Relaxed structures from a DFT study of interstitial Au in GaP (F-43m)

They can include metastable forms and reference structures, such as a clean host or a free molecule. Learned potentials proposed many of the starting structures, and made any amorphous part.

A periodic cell (AuGa27P27, charge +1), relaxed in r2SCAN with forces of up to 0.11 eV/Å left:
55
Lattice="-8.178 0 8.178 0 8.178 8.178 -8.178 8.178 0" pbc="T T T"
Ga -2.679 0.06 2.669
Ga -2.778 5.455 2.777
Ga -5.396 8.079 2.8
Ga -8.083 10.973 2.906
P -4.102 4.062 4.106
P -6.817 6.778 4.114
P -9.51 9.561 4.096
Ga -5.41 0.05 5.41
Ga -10.872 5.508 5.4
Ga -2.8 8.072 5.394
Ga -8.16 8.188 5.448
Ga -5.476 5.406 5.477
Ga -10.889 10.906 5.454
P -6.832 4.053 6.835
P -9.527 6.839 6.798
P -4.111 6.776 6.82
P -12.24 9.544 6.811
P -6.798 9.556 6.8
P -9.521 12.265 6.806
Ga -2.898 10.984 8.086
Ga -8.121 16.133 8.106
Ga -13.622 5.462 8.182
Ga -8.162 5.509 8.164
Ga -10.888 8.184 8.174
Ga -5.447 8.189 8.159
Ga -13.559 10.916 8.187
Ga -8.168 10.904 8.17
Ga -10.89 13.619 8.161
Au -8.701 2.088 8.679
P -12.243 6.802 9.534
P -6.795 6.839 9.528
P -9.531 9.544 9.534
P -4.097 9.565 9.509
P -12.234 12.287 9.541
P -6.802 12.269 9.523
P -9.526 14.964 9.524
P -9.545 4.211 9.568
P -14.798 9.537 9.649
Ga -5.403 5.505 10.873
Ga -8.173 8.184 10.887
Ga -10.891 10.905 10.892
Ga -5.453 10.909 10.891
Ga -8.16 13.623 10.889
P -9.529 6.798 12.244
P -6.808 9.545 12.239
P -9.538 12.289 12.232
P -12.218 15.056 12.219
P -12.252 9.53 12.255
P -14.906 12.351 12.301
Ga -8.179 5.458 13.625
Ga -13.611 10.897 13.615
Ga -8.18 10.92 13.555
P -9.646 9.539 14.781
P -12.296 12.356 14.908
P -14.914 14.97 14.917

A periodic cell (AuGa64P64, charge +1), relaxed in r2SCAN:
129
Lattice="-10.904 0 10.904 0 10.904 10.904 -10.904 10.904 0" pbc="T T T"
Ga -5.452 5.451 0
Ga -2.707 0.02 2.707
Ga -5.448 2.735 2.719
Ga -2.744 5.45 2.743
Ga -8.172 5.463 2.715
Ga -10.895 8.202 2.706
Ga -5.445 8.156 2.747
Ga -8.173 10.903 2.745
Ga -10.906 13.636 2.747
P -4.102 4.088 4.103
P -6.814 6.805 4.098
P -9.537 9.543 4.091
P -12.262 12.269 4.095
Ga -5.418 0.042 5.417
Ga -2.719 2.733 5.449
Ga -10.887 5.499 5.412
Ga -13.626 8.194 5.443
Ga -8.17 8.186 5.447
Ga -2.749 8.153 5.444
Ga -5.469 5.438 5.468
Ga -10.901 10.904 5.454
Ga -5.452 10.905 5.452
Ga -8.177 13.633 5.454
Ga -10.904 16.354 5.452
P -6.834 4.066 6.834
P -9.54 6.838 6.805
P -4.099 6.803 6.815
P -12.262 9.539 6.818
P -6.813 9.547 6.814
P -14.974 12.273 6.815
P -9.539 12.268 6.813
P -12.263 14.995 6.815
Ga -13.657 5.484 8.182
Ga -8.17 5.505 8.174
Ga -2.715 5.462 8.172
Ga -16.337 8.161 8.187
Ga -10.902 8.182 8.184
Ga -5.447 8.186 8.171
Ga -13.621 10.905 8.178
Ga -8.176 10.909 8.177
Ga -2.746 10.902 8.173
Ga -16.293 13.649 8.192
Ga -10.9 13.632 8.176
Ga -8.177 16.354 8.177
Ga -10.914 19.054 8.17
Au -8.72 2.078 8.705
P -12.275 6.82 9.544
P -6.802 6.839 9.543
P -14.978 9.526 9.539
P -9.54 9.546 9.541
P -4.09 9.543 9.539
P -12.266 12.269 9.539
P -6.812 12.269 9.54
P -9.539 14.994 9.54
P -12.267 17.718 9.543
P -9.573 4.221 9.582
P -14.96 15.017 9.55
P -17.533 12.265 9.656
Ga -10.875 0.041 10.875
Ga -5.411 5.497 10.889
Ga -13.627 8.177 10.913
Ga -8.184 8.182 10.902
Ga -2.706 8.202 10.896
Ga -10.902 10.909 10.902
Ga -5.454 10.904 10.901
Ga -13.621 13.629 10.906
Ga -8.175 13.632 10.9
Ga -2.748 13.636 10.907
Ga -10.901 16.357 10.901
Ga -8.171 19.055 10.912
Ga -10.984 5.489 10.983
Ga -16.294 10.798 11
Ga -19.005 13.704 11.097
P -12.238 20.482 12.239
P -12.293 4.072 12.294
P -14.993 6.809 12.268
P -9.544 6.819 12.275
P -17.733 9.507 12.299
P -12.264 9.544 12.265
P -6.817 9.538 12.263
P -20.433 12.281 12.294
P -14.982 12.265 12.278
P -9.539 12.27 12.266
P -4.095 12.27 12.262
P -12.266 14.998 12.266
P -6.815 14.996 12.263
P -17.643 15.078 12.329
P -14.968 17.749 12.267
P -9.543 17.718 12.267
Ga -10.912 8.175 13.626
Ga -5.443 8.194 13.626
Ga -13.629 10.9 13.628
Ga -8.178 10.905 13.62
Ga -16.335 13.626 13.649
Ga -10.907 13.629 13.62
Ga -13.624 16.364 13.625
Ga -8.181 5.481 13.656
P -12.267 6.808 14.993
P -14.993 9.542 14.994
P -9.538 9.525 14.977
P -17.714 12.274 14.995
P -12.279 12.266 14.981
P -6.813 12.274 14.972
P -20.438 14.999 14.995
P -14.991 15.007 14.992
P -9.551 15.017 14.959
P -17.706 17.732 14.993
P -12.266 17.749 14.97
P -14.974 20.465 14.974
Ga -8.187 8.16 16.337
Ga -11.006 10.793 16.289
Ga -13.647 13.626 16.337
Ga -8.191 13.649 16.289
Ga -16.359 16.358 16.359
P -9.658 12.261 17.521
P -12.327 15.081 17.645
P -17.645 20.402 17.645
P -12.302 9.505 17.733
P -14.993 12.273 17.714
P -17.718 14.994 17.718
P -20.44 17.716 17.715
P -14.993 17.732 17.706
Ga -11.101 13.704 19.007
Ga -19.033 21.571 19.021
Ga -16.357 13.633 19.081
P -12.295 12.28 20.434
P -14.994 15 20.438
P -17.714 17.716 20.44
P -20.45 20.399 20.448

A periodic cell (AuGa27P27, charge -1), relaxed in r2SCAN with forces of up to 0.22 eV/Å left:
55
Lattice="-8.178 0 8.178 0 8.178 8.178 -8.178 8.178 0" pbc="T T T"
Ga -0.035 2.763 2.734
Ga -2.764 5.447 2.735
Ga -5.491 8.192 2.728
P -4.134 4.066 4.06
P -6.849 6.813 4.061
P -9.568 9.559 4.086
Ga -2.749 2.759 5.445
Ga -5.487 5.443 5.421
Ga -8.19 8.18 5.429
Au -6.032 0.725 5.741
Ga -12.597 7.116 6.341
P -6.855 4.087 6.785
P -9.529 6.795 6.765
P -4.125 6.821 6.779
P -6.841 9.551 6.793
P -9.572 12.297 6.796
P -12.24 9.694 6.899
Ga -8.196 5.451 8.145
Ga -10.962 8.13 8.14
Ga -8.229 10.905 8.145
Ga -5.491 2.791 8.208
Ga -2.764 5.474 8.163
Ga -5.481 8.188 8.158
Ga -0.075 8.211 8.203
Ga -5.481 13.641 8.164
P -9.578 4.099 9.52
P -6.849 6.816 9.516
P -9.61 9.522 9.457
P -4.114 9.556 9.514
P -12.305 12.307 9.548
P -6.86 12.284 9.473
P -9.592 15.021 9.529
P -12.312 6.811 9.581
P -15.036 9.572 9.552
Ga -8.263 8.181 10.819
Ga -10.936 10.892 10.838
Ga -5.502 10.945 10.818
Ga -8.202 13.636 10.842
Ga -5.47 5.489 10.916
Ga -2.751 8.201 10.888
P -7.008 9.684 12.006
P -9.564 6.828 12.238
P -12.291 9.554 12.241
P -9.529 12.228 12.167
P -12.18 14.932 12.19
P -15.02 12.304 12.277
Ga -10.828 13.537 13.523
Ga -8.205 5.499 13.642
Ga -10.927 8.192 13.603
Ga -13.65 10.912 13.612
Ga -8.211 10.912 13.561
P -9.57 9.561 14.963
P -12.279 12.262 14.956
P -15.106 15.012 15.062
Ga -10.938 10.905 16.32

A periodic cell (AuGa27P27, charge -1), relaxed in r2SCAN with forces of up to 0.23 eV/Å left:
55
Lattice="-8.178 0 8.178 0 8.178 8.178 -8.178 8.178 0" pbc="T T T"
Ga -5.354 2.73 2.743
Ga -8.14 5.442 2.703
P -3.997 4.041 4.045
P -9.516 9.489 4.042
P -6.765 6.764 4.067
Ga -5.381 5.372 5.377
Ga -8.146 8.146 5.403
Ga -10.836 10.856 5.424
Ga -8.14 2.692 5.457
P -3.844 6.572 6.596
P -6.796 9.534 6.677
P -6.764 4.061 6.778
P -9.498 6.785 6.79
P -12.218 9.51 6.785
P -9.455 12.201 6.785
Au -5.455 7.745 7.707
Ga -13.585 5.435 8.15
Ga -8.154 5.39 8.143
Ga -13.584 10.882 8.147
Ga -10.818 13.545 8.137
Ga -10.874 8.143 8.16
Ga -8.144 10.882 8.151
Ga -6.492 9.264 9.281
P -9.507 4.021 9.488
P -6.806 6.676 9.53
P -12.221 6.774 9.524
P -14.941 9.501 9.513
P -9.554 9.506 9.539
P -4.012 9.507 9.498
P -12.221 12.243 9.513
P -6.761 12.29 9.53
P -9.509 14.947 9.506
Ga -10.838 5.402 10.854
Ga -13.584 8.141 10.892
Ga -8.157 8.116 10.902
Ga -2.71 8.15 10.852
Ga -16.322 10.862 10.875
Ga -10.894 10.873 10.887
Ga -13.596 13.588 10.877
P -9.472 6.741 12.224
P -14.945 12.219 12.233
P -9.503 12.233 12.248
P -12.238 14.963 12.233
P -12.213 9.494 12.255
P -6.785 9.516 12.286
Ga -10.811 8.111 13.563
Ga -13.585 10.873 13.584
Ga -16.294 13.575 13.6
Ga -10.867 13.608 13.601
Ga -13.596 16.325 13.612
P -9.505 9.496 14.961
P -12.227 12.233 14.96
P -14.958 14.955 14.966
Ga -10.876 10.852 16.321
Ga -16.324 16.322 16.331

A periodic cell (AuGa27P27, atomic moments summing to 0.6 μB), relaxed in r2SCAN with forces of up to 0.25 eV/Å left:
55
Lattice="-8.178 0 8.178 0 8.178 8.178 -8.178 8.178 0" pbc="T T T"
Ga -0.026 0.036 0.048
Ga -5.515 5.521 0.013
Ga -3.653 4.636 1.988
Ga -2.749 0.013 2.763
Ga -8.207 5.475 2.766
Ga -5.453 8.176 2.779
Ga -8.13 10.875 2.761
P -6.826 6.827 4.126
P -9.537 9.549 4.106
P -4.189 4.013 4.174
Ga -8.216 2.746 5.522
Ga -10.915 5.477 5.478
Ga -5.46 5.476 5.475
Ga -13.635 8.199 5.513
Ga -8.182 8.201 5.486
Ga -10.89 10.906 5.471
Ga -5.484 10.941 5.476
Ga -8.164 13.656 5.547
Ga -2.805 8.29 5.577
P -6.775 4.088 6.827
P -9.532 6.823 6.843
P -4.125 6.838 6.859
P -12.242 9.546 6.856
P -6.831 9.568 6.852
P -9.559 12.285 6.851
Ga -8.11 5.471 8.142
Ga -2.746 5.479 8.207
Ga -10.88 8.186 8.212
Ga -5.484 8.19 8.221
Ga -13.609 10.91 8.213
Ga -8.197 10.931 8.219
Ga -2.818 10.945 8.226
P -9.385 3.995 9.443
P -12.308 6.871 9.537
P -6.834 6.842 9.581
P -14.958 9.528 9.575
P -4.136 9.544 9.6
P -9.545 9.562 9.592
P -12.279 12.295 9.582
P -6.838 12.285 9.601
P -9.564 15.014 9.576
Ga -5.475 5.478 10.941
Au -9.821 5.756 10.944
Ga -10.919 10.929 10.943
Ga -8.154 8.253 10.967
Ga -5.546 10.85 10.999
P -12.294 9.576 12.308
P -15.024 12.303 12.311
P -9.555 12.28 12.311
P -12.289 15.013 12.309
P -6.842 9.557 12.364
P -9.336 7.147 12.643
P -12.307 12.316 15.007
P -9.591 9.606 15.096
P -15.008 15.039 15.055

A periodic cell (AuGa27P27, charge +1), relaxed in r2SCAN:
55
Lattice="-8.178 0 8.178 0 8.178 8.178 -8.178 8.178 0" pbc="T T T"
Ga -0.045 0.041 0.026
Ga -5.49 5.493 0.013
Au -2.212 1.911 2.324
P -4.067 4.039 4.05
P -6.796 6.758 4.045
P -9.274 9.696 4.341
Ga -5.441 5.391 5.398
Ga -2.741 8.167 5.429
Ga -5.451 10.885 5.449
Ga -5.492 0.053 5.472
Ga -8.133 8.038 5.455
Ga -10.877 10.935 5.509
P -6.799 4.047 6.783
P -9.55 6.779 6.824
P -4.088 6.757 6.762
P -12.25 9.537 6.811
P -6.848 9.522 6.774
P -9.527 12.288 6.834
Ga -5.53 8.069 8.041
Ga -8.133 5.431 8.12
Ga -2.744 5.412 8.154
Ga -10.906 8.171 8.176
Ga -13.625 10.881 8.167
Ga -8.19 10.886 8.167
P -4.287 9.545 9.372
P -9.517 4.136 9.528
P -12.269 6.817 9.537
P -6.823 6.786 9.525
P -9.549 9.532 9.529
P -12.278 12.249 9.531
P -6.845 12.271 9.518
P -9.564 14.929 9.507
P -14.988 9.549 9.553
Ga -3.005 7.838 10.732
Ga -5.445 5.448 10.886
Ga -10.908 5.47 10.895
Ga -13.629 8.173 10.893
Ga -8.193 8.165 10.878
Ga -10.917 10.889 10.889
Ga -5.516 10.905 10.878
Ga -8.207 13.596 10.896
Ga -16.146 11.011 10.977
P -6.843 9.53 12.243
P -9.546 6.819 12.257
P -12.277 9.533 12.257
P -9.557 12.24 12.258
P -14.92 12.371 12.343
P -12.341 14.948 12.342
Ga -8.19 10.887 13.612
Ga -10.89 13.608 13.624
Ga -8.195 5.505 13.662
P -9.565 9.537 14.967
P -12.328 12.322 14.967
P -15.02 15.046 15.021
Ga -10.938 10.963 16.214

A periodic cell (AuGa27P27, charge +2, net moment 1 μB), relaxed in HSE06 with forces of up to 0.10 eV/Å left:
55
Lattice="-8.178 0 8.178 0 8.178 8.178 -8.178 8.178 0" pbc="T T T"
Ga -2.617 2.622 0.026
Ga -5.458 5.443 0.048
Ga -2.608 0.037 2.592
Ga -0.031 2.627 2.608
Ga -5.45 2.725 2.726
Ga -2.746 5.436 2.731
Ga -5.462 8.145 2.725
P -4.103 4.077 4.085
P -6.824 6.791 4.09
P -9.544 9.526 4.085
Ga -5.459 0.048 5.434
Ga -2.743 2.727 5.432
Ga -5.462 5.439 5.446
Ga -0.061 5.444 5.436
Ga -10.691 5.575 5.426
Ga -2.744 8.149 5.445
Ga -8.186 8.159 5.427
Ga -5.54 10.678 5.504
P -6.822 4.075 6.802
P -4.106 6.794 6.805
P -12.274 9.546 6.803
P -9.57 12.249 6.805
P -9.525 6.87 6.898
P -6.913 9.476 6.897
Ga -5.468 2.715 8.15
Ga -8.182 5.416 8.164
Ga -2.746 5.438 8.151
Ga -10.956 8.216 8.211
Ga -5.444 8.158 8.171
Ga -8.233 10.934 8.209
P -9.552 4.079 9.541
P -6.918 6.875 9.502
P -14.972 9.478 9.497
P -4.099 9.524 9.53
P -12.292 12.251 9.514
P -9.505 14.933 9.488
P -12.271 6.799 9.552
P -9.589 9.565 9.567
P -6.825 12.244 9.552
Ga -5.486 5.542 10.688
Ga -8.235 8.215 10.932
Ga -10.958 10.925 10.932
Ga -8.167 13.616 10.902
P -15.148 12.183 12.226
P -12.234 15.134 12.18
P -9.57 6.802 12.256
P -12.292 9.497 12.271
P -6.825 9.546 12.252
P -9.531 12.248 12.267
Au -13.076 13.069 13.108
Ga -8.17 10.893 13.626
P -14.963 14.937 14.947
P -9.511 9.479 14.957
P -12.263 12.149 15.158
Ga -16.318 16.302 16.302

A periodic cell (AuGa27P27, charge +1), relaxed in HSE06 with forces of up to 0.11 eV/Å left:
55
Lattice="-8.178 0 8.178 0 8.178 8.178 -8.178 8.178 0" pbc="T T T"
Ga -0.079 2.614 2.589
Ga -2.739 5.433 2.715
Ga -5.468 8.139 2.705
P -4.099 4.08 4.076
P -6.824 6.797 4.079
P -9.552 9.512 4.073
Ga -5.731 10.57 5.29
Ga -5.454 0.02 5.442
Ga -2.742 2.715 5.425
Ga -5.466 5.434 5.437
Ga -0.063 5.45 5.428
Ga -2.753 8.146 5.444
Ga -8.17 8.174 5.431
Ga -10.691 5.564 5.527
P -6.826 4.081 6.804
P -4.104 6.787 6.802
P -12.271 9.548 6.804
P -9.569 12.254 6.792
P -9.464 6.924 6.895
P -6.894 9.493 6.896
Ga -5.467 2.717 8.154
Ga -8.18 5.427 8.175
Ga -2.738 5.434 8.159
Ga -13.601 5.48 8.23
Ga -10.922 8.231 8.209
Ga -5.436 8.151 8.171
Ga -2.681 10.763 8.183
Ga -8.219 10.956 8.204
P -9.577 4.07 9.503
P -6.883 6.873 9.509
P -14.989 9.483 9.488
P -12.292 12.265 9.517
P -6.795 12.263 9.535
P -9.521 14.948 9.507
P -12.253 6.836 9.558
P -4.099 9.502 9.55
P -9.571 9.593 9.573
Ga -5.491 5.517 10.756
Ga -10.857 16.329 10.845
Ga -8.216 8.217 10.92
Ga -10.949 10.949 10.934
Ga -5.453 10.894 10.9
Ga -8.171 13.604 10.893
P -15.189 12.273 12.095
P -9.571 6.818 12.245
P -12.29 9.484 12.237
P -6.817 9.544 12.263
P -9.536 12.278 12.282
P -12.245 15.038 12.253
Au -13.123 12.828 13.227
Ga -8.178 10.897 13.62
P -14.968 14.943 14.95
P -9.52 9.483 14.952
P -12.001 12.417 15.236
Ga -16.34 16.292 16.302

A periodic cell (AuGa27P27, net moment 1 μB), relaxed in HSE06:
55
Lattice="-8.178 0 8.178 0 8.178 8.178 -8.178 8.178 0" pbc="T T T"
Ga -5.512 2.862 2.718
Ga -8.201 5.511 2.725
Au -2.603 1.367 2.809
P -4.054 4.126 4.089
P -6.785 6.836 4.074
P -9.195 9.789 4.41
Ga -5.447 0.088 5.43
Ga -8.164 2.78 5.444
Ga -10.88 5.508 5.407
Ga -5.421 5.484 5.435
Ga -8.082 8.128 5.524
Ga -10.856 10.992 5.516
P -6.794 4.134 6.808
P -9.533 6.836 6.822
P -4.044 6.827 6.791
P -12.244 9.589 6.805
P -6.758 9.556 6.846
P -9.471 12.316 6.819
Ga -10.886 2.863 8.094
Ga -10.845 13.617 8.128
Ga -8.177 0.087 8.157
Ga -5.438 2.76 8.169
Ga -13.625 5.535 8.159
Ga -8.167 5.482 8.181
Ga -5.437 8.127 8.168
Ga -10.889 8.225 8.169
Ga -8.142 10.93 8.178
P -4.257 9.797 9.348
P -12.248 6.863 9.536
P -14.981 9.587 9.541
P -9.528 9.586 9.532
P -12.257 12.316 9.523
P -6.841 12.373 9.517
P -9.489 14.989 9.451
P -9.513 4.128 9.55
P -6.813 6.823 9.563
Ga -3.442 7.413 10.169
Ga -10.885 5.501 10.897
Ga -13.615 8.224 10.895
Ga -8.17 8.223 10.89
Ga -10.905 10.946 10.88
Ga -16.265 10.994 10.929
Ga -13.654 13.613 10.939
P -6.813 9.607 12.24
P -9.536 12.298 12.247
P -9.52 6.863 12.258
P -12.252 9.584 12.257
P -14.966 12.319 12.314
P -12.334 14.984 12.3
Ga -8.149 5.528 13.637
Ga -10.89 8.22 13.609
Ga -13.606 10.931 13.64
P -12.268 12.371 14.943
P -9.547 9.605 14.971
P -14.974 15.094 14.987

A periodic cell (AuGa27P27, charge -1), relaxed in HSE06:
55
Lattice="-8.178 0 8.178 0 8.178 8.178 -8.178 8.178 0" pbc="T T T"
Ga -5.49 2.864 2.717
Ga -8.211 5.544 2.697
Au -2.654 1.142 2.771
P -4.051 4.122 4.095
P -6.794 6.847 4.074
P -9.255 9.733 4.349
Ga -5.436 0.089 5.441
Ga -8.166 2.794 5.444
Ga -10.904 5.541 5.398
Ga -5.414 5.494 5.42
Ga -8.071 8.171 5.532
Ga -10.834 10.983 5.495
P -4.025 6.823 6.75
P -6.79 4.151 6.81
P -9.528 6.85 6.812
P -12.235 9.608 6.809
P -9.454 12.302 6.819
P -6.724 9.535 6.885
Ga -10.889 2.864 8.122
Ga -10.818 13.639 8.123
Ga -8.162 0.085 8.164
Ga -5.428 2.774 8.177
Ga -13.616 5.529 8.164
Ga -8.184 5.491 8.189
Ga -5.387 8.082 8.219
Ga -10.882 8.233 8.169
Ga -8.115 10.93 8.183
P -4.254 9.828 9.353
P -12.242 6.87 9.544
P -14.975 9.604 9.545
P -9.527 9.602 9.536
P -12.259 12.337 9.525
P -6.833 12.378 9.534
P -9.489 15.045 9.465
P -9.508 4.125 9.558
P -6.854 6.818 9.58
Ga -3.63 7.243 9.979
Ga -10.881 5.496 10.904
Ga -13.614 8.235 10.903
Ga -8.18 8.23 10.898
Ga -10.904 10.973 10.878
Ga -16.283 10.983 10.951
Ga -13.66 13.637 10.97
P -6.809 9.614 12.247
P -9.534 12.328 12.249
P -9.513 6.861 12.265
P -12.244 9.602 12.257
P -14.967 12.305 12.332
P -12.315 15.04 12.3
Ga -8.137 5.522 13.65
Ga -10.881 8.228 13.601
Ga -13.603 10.926 13.668
P -12.25 12.373 14.947
P -9.541 9.613 14.979
P -14.961 15.1 14.994

A periodic cell (AuGa27P27, net moment 1 μB), relaxed in HSE06:
55
Lattice="-8.178 0 8.178 0 8.178 8.178 -8.178 8.178 0" pbc="T T T"
Ga -2.64 2.647 0.052
Ga -5.443 2.732 2.71
Ga -10.897 8.175 2.724
Ga -8.168 10.802 2.704
P -4.087 4.094 4.073
P -6.815 6.815 4.076
P -9.551 9.521 4.107
Ga -6.154 10.118 4.777
Ga -5.445 0.01 5.44
Ga -2.735 2.735 5.439
Ga -5.455 5.452 5.432
Ga -2.753 8.193 5.444
Ga -10.808 5.521 5.49
Ga -8.208 8.131 5.472
P -6.812 4.093 6.8
P -4.09 6.812 6.797
P -12.262 9.549 6.804
P -9.548 12.291 6.787
P -9.51 6.843 6.868
P -6.907 9.489 6.866
Ga -5.433 8.2 8.135
Ga -5.448 2.733 8.155
Ga -8.165 5.438 8.188
Ga -13.59 5.492 8.23
Ga -2.724 5.462 8.169
Ga -10.894 8.212 8.185
Ga -8.19 10.958 8.171
P -12.215 6.819 9.542
P -6.831 6.891 9.482
P -14.954 9.506 9.506
P -4.078 9.528 9.539
P -9.54 9.597 9.537
P -12.283 12.29 9.524
P -6.798 12.281 9.533
P -9.531 14.994 9.532
P -9.498 4.061 9.566
Ga -5.447 5.564 10.806
Ga -10.88 5.437 10.896
Ga -13.593 8.119 10.855
Ga -8.184 8.223 10.889
Ga -10.914 10.949 10.894
Ga -8.177 13.622 10.897
P -15.195 12.496 12.033
P -9.577 6.873 12.24
P -12.23 9.485 12.174
P -6.804 9.555 12.259
P -9.542 12.28 12.275
P -12.246 15 12.273
Ga -8.245 5.542 13.616
Ga -8.175 10.909 13.619
Au -13.429 12.292 13.551
P -9.52 9.516 14.974
P -14.965 14.983 14.985
P -11.958 12.461 15.279
Ga -16.335 16.338 16.334

A periodic cell (AuGa27P27, charge +3), relaxed in HSE06 with forces of up to 0.12 eV/Å left:
55
Lattice="-8.178 0 8.178 0 8.178 8.178 -8.178 8.178 0" pbc="T T T"
Ga -5.466 5.457 0.049
Ga -2.595 0.062 2.577
Ga -5.449 2.736 2.73
Ga -8.164 5.442 2.72
Ga -2.749 5.444 2.73
Ga -5.464 8.143 2.724
P -4.103 4.081 4.086
P -6.827 6.785 4.091
P -9.543 9.529 4.091
Ga -5.463 0.059 5.44
Ga -2.747 2.735 5.432
Ga -5.463 5.442 5.447
Ga -0.065 5.459 5.445
Ga -10.681 5.592 5.381
Ga -2.742 8.147 5.447
Ga -8.185 8.16 5.423
Ga -8.166 2.716 5.453
Ga -5.535 10.654 5.501
P -6.823 4.073 6.803
P -4.107 6.788 6.807
P -12.274 9.544 6.806
P -9.57 12.24 6.806
P -9.533 6.857 6.893
P -6.922 9.463 6.908
Ga -5.473 2.718 8.146
Ga -2.741 5.444 8.146
Ga -10.792 2.637 8.196
Ga -8.178 5.419 8.161
Ga -10.955 8.219 8.207
Ga -5.441 8.156 8.173
Ga -8.234 10.935 8.212
P -9.555 4.081 9.541
P -6.915 6.862 9.513
P -14.97 9.474 9.5
P -4.106 9.528 9.528
P -12.286 12.238 9.508
P -9.51 14.929 9.493
P -12.271 6.798 9.55
P -9.591 9.557 9.568
P -6.825 12.238 9.551
Ga -5.43 5.572 10.673
Ga -8.201 2.642 10.777
Ga -8.231 8.219 10.933
Ga -10.954 10.922 10.931
P -12.228 15.131 12.193
P -9.571 6.798 12.253
P -12.285 9.482 12.266
P -6.825 9.545 12.251
P -15.159 12.151 12.275
P -9.524 12.235 12.263
Au -13.092 13.062 13.108
P -9.517 9.477 14.956
P -14.971 14.944 14.955
P -12.309 12.125 15.159
Ga -16.324 16.313 16.305

A periodic cell (AuGa27P27, charge +2, net moment 1 μB), relaxed in DD-RSH-CAM with forces of up to 0.12 eV/Å left:
55
Lattice="-8.178 0 8.178 0 8.178 8.178 -8.178 8.178 0" pbc="T T T"
Ga -2.612 2.617 0.028
Ga -5.452 5.438 0.043
Ga -2.606 0.037 2.59
Ga -0.033 2.622 2.604
Ga -5.45 2.726 2.726
Ga -2.747 5.437 2.731
Ga -5.461 8.146 2.727
P -4.103 4.078 4.086
P -6.824 6.791 4.09
P -9.545 9.525 4.085
Ga -5.456 0.045 5.431
Ga -2.742 2.727 5.432
Ga -5.462 5.439 5.446
Ga -0.056 5.44 5.431
Ga -10.696 5.578 5.435
Ga -8.187 8.159 5.427
Ga -2.746 8.15 5.444
Ga -5.545 10.684 5.51
P -6.822 4.074 6.802
P -4.105 6.794 6.805
P -12.275 9.546 6.802
P -9.569 12.25 6.803
P -9.523 6.875 6.904
P -6.918 9.473 6.902
Ga -5.467 2.716 8.152
Ga -8.182 5.414 8.164
Ga -2.746 5.436 8.152
Ga -10.958 8.218 8.213
Ga -5.444 8.158 8.171
Ga -8.234 10.935 8.211
P -9.553 4.08 9.542
P -6.923 6.88 9.498
P -14.97 9.474 9.494
P -4.099 9.525 9.531
P -12.296 12.255 9.518
P -9.503 14.93 9.486
P -12.271 6.798 9.551
P -9.593 9.569 9.57
P -6.823 12.245 9.55
Ga -5.495 5.546 10.691
Ga -8.237 8.217 10.933
Ga -10.961 10.927 10.935
Ga -8.168 13.614 10.903
P -15.146 12.178 12.214
P -12.228 15.135 12.173
P -9.57 6.802 12.256
P -12.295 9.503 12.275
P -6.825 9.546 12.252
P -9.536 12.251 12.271
Au -13.081 13.075 13.111
Ga -8.171 10.894 13.626
P -14.959 14.933 14.943
P -9.508 9.475 14.955
P -12.249 12.145 15.155
Ga -16.315 16.296 16.298

A periodic cell (AuGa27P27, charge +1), relaxed in DD-RSH-CAM with forces of up to 0.12 eV/Å left:
55
Lattice="-8.178 0 8.178 0 8.178 8.178 -8.178 8.178 0" pbc="T T T"
Ga -0.082 2.609 2.585
Ga -2.739 5.432 2.715
Ga -5.466 8.14 2.707
P -4.099 4.08 4.076
P -6.825 6.797 4.079
P -9.552 9.512 4.075
Ga -5.735 10.576 5.293
Ga -5.451 0.016 5.439
Ga -2.742 2.714 5.424
Ga -5.466 5.434 5.436
Ga -0.062 5.448 5.424
Ga -2.753 8.144 5.444
Ga -8.167 8.176 5.432
Ga -10.692 5.569 5.533
P -6.826 4.08 6.803
P -4.103 6.785 6.802
P -12.272 9.547 6.803
P -9.569 12.255 6.79
P -9.46 6.93 6.901
P -6.894 9.495 6.903
Ga -5.466 2.717 8.155
Ga -8.181 5.424 8.175
Ga -2.738 5.432 8.16
Ga -13.598 5.476 8.227
Ga -10.923 8.233 8.211
Ga -5.434 8.15 8.17
Ga -2.677 10.753 8.185
Ga -8.222 10.958 8.206
P -9.58 4.069 9.501
P -6.889 6.879 9.505
P -14.987 9.481 9.486
P -12.296 12.267 9.52
P -6.794 12.263 9.535
P -9.519 14.946 9.505
P -12.253 6.836 9.558
P -4.101 9.501 9.553
P -9.573 9.597 9.576
Ga -5.496 5.524 10.754
Ga -10.853 16.33 10.842
Ga -8.218 8.22 10.921
Ga -5.454 10.894 10.901
Ga -10.951 10.952 10.937
Ga -8.171 13.602 10.894
P -15.191 12.27 12.086
P -9.571 6.818 12.243
P -12.29 9.49 12.241
P -12.238 15.039 12.248
P -6.816 9.544 12.264
P -9.54 12.281 12.285
Au -13.127 12.836 13.229
Ga -8.178 10.897 13.618
P -9.516 9.479 14.948
P -14.965 14.938 14.947
P -11.998 12.405 15.236
Ga -16.337 16.288 16.3
